[DFT (PBEsol)] Sr2HfSnO6 (I4/m), biaxially strained by -3% in the (001) plane: lattice constant a = 5.527 Å, lattice constant c = 8.386 Å, density = 7.369 g/cm³, mean distance to the nearest neighbour = 2.136 Å, shortest distance from Hf to its first shell of neighbours = 2.019 Å, longest distance from Hf to its first shell of neighbours = 2.085 Å
[DFT-LDA] orthorhombic NiGe, ε_[001] = -1.5%, uniaxial: lattice constant a = 5.258 Å, lattice constant b = 3.447 Å, lattice constant c = 5.588 Å, density = 8.611 g/cm³, mean distance to the nearest neighbour = 2.296 Å, shortest distance from Ge to its first shell of neighbours = 2.296 Å [experiment: NiGe (Pnma): a = 5.381, b = 3.428, c = 5.811 Å (diffraction, on the paper's own axes)]
[DFT (PBEsol)] Ta6Mo (C2/m), ε_[010] = +2%, uniaxial: lattice constant a = 10.23 Å, lattice constant b = 3.307 Å, lattice constant c = 7.266 Å, density = 16.13 g/cm³, mean distance to the nearest neighbour = 2.778 Å, shortest distance from Mo to its first shell of neighbours = 2.756 Å
[PBE+U] LiNb2VO8 (Pmmn): lattice constant a = 3.725 Å, lattice constant b = 8.760 Å, lattice constant c = 9.851 Å